Computed values

With GGA-PBE, we obtain for MoN (P63/mmc, No. 194) ((10-10) in-plane biaxial strain of -1.6%) a cell volume per atom of 9.9 Å³/atom. Experiment gives unstrained MoN (P63mc) a volume of 10.01 Å³/atom (diffraction).

Calculations on ScYO3 (R3c, No. 161) (uniaxial [0001] strain of -1.5%) with r²SCAN yield a cell volume per atom of 12.8 Å³/atom.

Calculations on YScGa2O6 (P-3m1, No. 164) ((10-10) in-plane biaxial strain of +3%) with r²SCAN yield a cell volume per atom of 12.1 Å³/atom.

Calculations on cubic ZrO2 with vdW-DF-cx yield a cell volume per atom of 11.0 Å³/atom. When it is measured, the volume is 10.99 Å³/atom (diffraction).

With GGA-PBE, we obtain for Sc2In3AlN6 (Pmmm, No. 47) a cell volume per atom of 11.8 Å³/atom.

Calculations on hexagonal CdTe with bond-order (force field) yield a cell volume per atom of 34.1 Å³/atom. In the lab, CdTe (F-43m) shows a volume of 34.01 Å³/atom (diffraction).

Calculations on ZrTi3Si2Ge2 (Pmm2, No. 25) with DFT-LDA yield a cell volume per atom of 15.5 Å³/atom.

Calculations on Cs2AlGaS4 (C2, No. 5) ((001) in-plane biaxial strain of -2.4%) with GGA-PBEsol yield a cell volume per atom of 29.0 Å³/atom.

With GGA-PBE, we obtain for Cu2InAlSe4 (P-3m1, No. 164) (uniaxial [11-20] strain of +2.25%) a cell volume per atom of 25.2 Å³/atom.

Calculations on α-quartz SiO2 with DFT-LDA yield a cell volume per atom of 12.1 Å³/atom. Experimentally, it has a volume of 12.56 Å³/atom (298 K, diffraction).

Calculations on FeNiCl4 (C2/m, No. 12) (uniaxial [010] strain of -0.8%) with rev-vdW-DF2 yield a cell volume per atom of 20.0 Å³/atom.

With MACE-MPA-0 (machine-learned potential), we obtain for NbTiN2 (P4/mmm, No. 123) ((100) in-plane biaxial strain of -2%) a cell volume per atom of 10.1 Å³/atom.

With PET-OMat-S (machine-learned potential), we obtain for Co2Pt3Ni (C2/m, No. 12) ((001) in-plane biaxial strain of -1%) a cell volume per atom of 13.4 Å³/atom.

With GGA-PBEsol, we obtain for inverse Heusler Mn2RuSi (remark: doubtful) a cell volume per atom of 11.8 Å³/atom.

Calculations on TiMnCuP (I41/amd) with GGA-PBE yield a cell volume per atom of 13.1 Å³/atom.

Calculations on FePt2Ni (P4/mmm, No. 123) (under an applied pressure of 1.5 GPa) with GGA-PBE yield a cell volume per atom of 13.7 Å³/atom.

Calculations on Zn2InAl3O8 (Cm, No. 8) (uniaxial [100] strain of +1%) with GGA-PBE yield a cell volume per atom of 10.9 Å³/atom.

With r2SCAN+rVV10, we obtain for NbSe2 (P63/mmc, No. 194) (under an applied pressure of 1 GPa) a cell volume per atom of 21.6 Å³/atom. Measurements on NbSe2 (P63/mmc) at ambient pressure find a volume of 21.44 Å³/atom (diffraction).

With GGA-PBE, we obtain for MnSi2 (I4/mmm, No. 139) a cell volume per atom of 11.8 Å³/atom.

Calculations on K4HF3 (P4/mmm, No. 123) with PBE+D3 yield a cell volume per atom of 19.9 Å³/atom.

Calculations on TiW2NbSi4 (Pmm2, No. 25) with PET-OMat-S (machine-learned potential) yield a cell volume per atom of 15.2 Å³/atom.

With GGA-PBE, we obtain for AgCuO (Cmme, No. 67) a cell volume per atom of 15.8 Å³/atom.

With GGA-PBE, we obtain for MnFeSb2O6 (Cm) a cell volume per atom of 13.6 Å³/atom.

With GGA-PBEsol, we obtain for γ-Ba4Ta2O9 (P63/m, No. 176) ((0001) in-plane biaxial strain of -2.4%) a cell volume per atom of 17.0 Å³/atom. Experiment gives unstrained Ba4Ta2O9 (P63/m) a volume of 17.83 Å³/atom (diffraction).

Calculations on MoSiC2 (P-4m2, No. 115) ((001) in-plane biaxial strain of +2%) with PET-OMAD-S (machine-learned potential) yield a cell volume per atom of 11.7 Å³/atom.

Calculations on ZrSiC2 (Cm, No. 8) with GGA-PBEsol yield a cell volume per atom of 13.1 Å³/atom.

With GGA-PBE, we obtain for 10H-SiC (P3m1, No. 156) (uniaxial [1-100] strain of +1.2%) a cell volume per atom of 10.6 Å³/atom. As measured, unstrained SiC (P3m1) has a volume of 10.34 Å³/atom (diffraction).

With r²SCAN, we obtain for RuPb2SbO6 (P4/mmm, No. 123) (under an applied pressure of 4 GPa) a cell volume per atom of 12.7 Å³/atom.

With SevenNet-0 (machine-learned potential), we obtain for Ni5Cu3In4 (P3m1, No. 156) a cell volume per atom of 14.3 Å³/atom.

With EAM (force field), we obtain for hcp Cu (P63/mmc) a cell volume per atom of 12.0 Å³/atom. In the lab, Cu (Fm-3m) shows a volume of 11.81 Å³/atom (diffraction).

With GGA-PBEsol, we obtain for hcp Ni a cell volume per atom of 10.4 Å³/atom. Experimentally, Ni (Fm-3m) has a volume of 10.94 Å³/atom (diffraction).

With MACE-MPA-0 (machine-learned potential), we obtain for ZrTi7Si8 (Pmmm, No. 47) a cell volume per atom of 14.9 Å³/atom.